First-principles data

Formula; Space group; System; measured; Theory; Remark; Result
NaReO(PO4); C2/c, No. 15; -; -; DFT (r2SCAN); -; magnetic moment per atom 0.00 μB per atom
cubic perovskite TlCdF3; -; -; -; r2SCAN+rVV10; -; magnetic moment per atom 0.00 μB per atom
CuAuF5; P-1; -; -; DFT (r2SCAN); -; formation enthalpy -1.47 eV per atom
AcOF; R-3m, No. 166; -; -; hybrid DFT (HSE06); -; calculated energy gap 5.35 eV
AgBiI4; P2/m; -; -; hybrid DFT (HSE06); -; magnetic moment per atom 0.00 μB per atom
CoThI6; C2; -; -; r2SCAN+U+rVV10; -; "highest magnetic moment on any atom 2.64 μB; saturation magnetic polarisation Js 0.00 T; FM stabilisation energy against the most favourable competing order -1 meV per magnetic atom"
FeO(OH); Pnma; -; volume = 8.63 Å³/atom (273 K, diffraction); r2SCAN+U; -; mean atomic volume 10.3 Å³/atom
EuPt3In; R-3m; -; -; DFT (PBE); -; formation enthalpy -0.70 eV per atom
KNaLi2O2; P4/nmm, No. 129; -; -; DFT (r2SCAN); -; "theoretical density 2.59 g/cm^3; formation energy with respect to competing phases 20 meV per atom; crystal binding energy relative to isolated atoms 3.40 eV per atom"
CoCl2; Pa-3, No. 205; -; CoCl2 (R-3m): volume = 21.09 Å³/atom (diffraction); r2SCAN+rVV10; -; mean atomic volume 18.2 Å³/atom
CsAsO3; Pbcm, No. 57; -; -; DFT (r2SCAN); -; mean atomic volume 19.3 Å³/atom
NbSBr; F-43m; -; -; r2SCAN+rVV10; the magnetic order is undecided; magnetic moment per atom 0.00 μB per atom
SmAu2Ge2; P4/nmm, No. 129; -; -; DFT (PBEsol); -; f-electron excitation energy to the unoccupied bands in the Hubbard-I approximation 6.2 eV
YCl3; C2/m, No. 12; -; -; r2SCAN+rVV10; -; area-normalized exfoliation energy 9.2 meV Å⁻²
Rb2RuBr4F2; I4/mmm; -; -; r2SCAN+rVV10; -; formation enthalpy -1.63 eV per atom
Hf3Ta2N3; I4/mmm, No. 139; -; -; DFT (PBE); -; magnetic moment per atom 0.00 μB per atom
Hf4Ta2O13; P-1, No. 2; -; -; DD-r2SCANH with spin-orbit coupling; -; calculated energy gap 5.66 eV
GdTiMoN4; Cmc2_1, No. 36; -; -; DFT (r2SCAN); -; formation enthalpy -1.27 eV per atom
Y4Os3Ga5; Amm2; -; -; DFT (r2SCAN); -; "theoretical density 9.54 g/cm^3; formation energy with respect to competing phases 91 meV per atom; crystal binding energy relative to isolated atoms 5.10 eV per atom; density of states at the Fermi level 0.59 per eV per atom"
BaTiSe3; P63/mmc; -; -; r2SCAN+rVV10; -; mean atomic volume 25.8 Å³/atom
WMnBe; Cmcm, No. 63; -; -; DFT (r2SCAN); -; "highest magnetic moment on any atom 2.45 μB; saturation magnetic polarisation Js 0.00 T; absolute spin polarisation at the Fermi level 0.0 %; FM stabilisation energy against the most favourable competing order -157 meV per magnetic atom"
Sc3SiC; P4/mbm, No. 127; -; -; DFT (PBE); -; mean atomic volume 17.3 Å³/atom
Pb3InTe4; Fm-3m, No. 225; -; -; hybrid DFT (HSE06); -; calculated energy gap 0.24 eV
IrO3; Pnma; -; -; r2SCAN+rVV10; -; magnetic moment per atom 0.00 μB per atom
CaLuAlO4; Pc, No. 7; -; -; DFT (r2SCAN); -; magnetic moment per atom 0.00 μB per atom
CsTl3(CO3)Cl2; Pm, No. 6; -; -; r2SCAN+rVV10; -; "theoretical density 6.02 g/cm^3; crystal binding energy relative to isolated atoms 4.08 eV per atom"
Li2BeGeO4; Pc; -; -; DFT (r2SCAN); -; "shear modulus 68.4 GPa; modulus of elasticity in tension 170 GPa"
Ti2CrAl5; I4/mmm, No. 139; -; -; DFT (PBE); -; incompressibility 107 GPa
Cs2PdBr4Cl2; I4/mmm, No. 139; -; -; DFT (r2SCAN); -; mean atomic volume 33.4 Å³/atom
LiCrPO4; Pnma, No. 62; -; -; r2SCAN+U; -; calculated energy gap 1.92 eV
K2BaSiO4; I4/mcm; -; -; DFT (r2SCAN); -; "theoretical density 3.83 g/cm^3; formation energy with respect to competing phases 52 meV per atom; crystal binding energy relative to isolated atoms 5.09 eV per atom"
CeCo2Ni3; P6/mmm; no spin; -; DFT (r2SCAN); -; "theoretical density 9.16 g/cm^3; crystal binding energy relative to isolated atoms 4.60 eV per atom; density of states at the Fermi level 1.618 per eV per atom"